Calculated properties

According to r²SCAN+rVV10, PbSiGe₂ (P3m1) (shear strain of +3.6% between the [112̄0] and [11̄00] directions) (remark: doubtful: it includes the strain energy of another functional's geometry) has a strain energy per atom of 3.598 meV atom⁻¹.

At the PBE level, AsNbSe4 (Cmmm) shows a density of 5.322 g/cm^3, an average distance from each atom to its closest neighbor of 2.593 Å, an a-axis length of 8.920 Å, a lattice parameter b of 9.110 Å, a lattice parameter c of 3.714 Å and an average distance from the As site to its 6 nearest neighbors of 2.678 Å.

When unstrained Sn (α, Fd-3m) is measured, the density is 5.76 g/cm³ (293 K). At the PBEsol level, alpha-Sn (under uniaxial strain of +0.8% in the [001] direction) shows a density of 5.668 g/cm^3, an average distance from each atom to its closest neighbor of 2.827 Å, a shortest Sn–neighbor distance in the first coordination shell of 2.827 Å, a distance from tin to the furthest atom in its first coordination sphere of 2.827 Å and an average lateral strain of -0.269 %.

At the LDA level, GeSiCSn (Pmm2) shows a density of electronic states g(E) within roughly 0.2 eV on either side of the Fermi level of 0.274 states/eV per atom and an average electron speed at the Fermi level of 8.230 10⁵ m/s.

As measured, ErNiSb (F-43m) has a volume of 20.55 Å³/atom (diffraction). According to PBE+U, MgAgAs-type ErNiSb has a V/N of 21.0 Å^3/atom.

At the LDA level, FeSiAs (F-43m) shows a V/N of 13.6 Å^3/atom.

At the r2SCAN level, PbIn₉ (C2) shows a V/N of 27.0 Å^3/atom.

According to LDA, Nb₄CN₃ (P3̄m1) (biaxial ε∥ = -0.8%, (112̄0) plane) has a density of electronic states g(E) within roughly 0.2 eV on either side of the Fermi level of 0.299 states/eV per atom.

According to PET-MAD-S 1.6+D3(BJ) (machine-learned potential), 1T-HfSe₂ (P3̄m1) (under uniaxial strain of -1.6% in the [112̄0] direction) has a lowest Γ-point phonon frequency excluding acoustic modes (imaginary reported as negative) of 111.7 1/cm.

At the PET-MAD-S 1.6 (machine-learned potential) level, Rb2Na2Se3S3 (Cm) shows a lowest Γ-point phonon frequency excluding acoustic modes (imaginary reported as negative) of 15.07 1/cm.

In the lab, NiSi (P213) shows a bulk modulus of 161 GPa (powder, diamond anvil cell XRD at room temperature). According to PBE, ε-FeSi-type NiSi has a B0 of 180 GPa.

In experiments on AlN (F-43m), the smallest direct gap is 5.93 eV (film, spectroscopic ellipsometry). At the GW (G0W0 from PBE) level, zinc-blende AlN shows a theoretical smallest direct gap of 5.770 eV.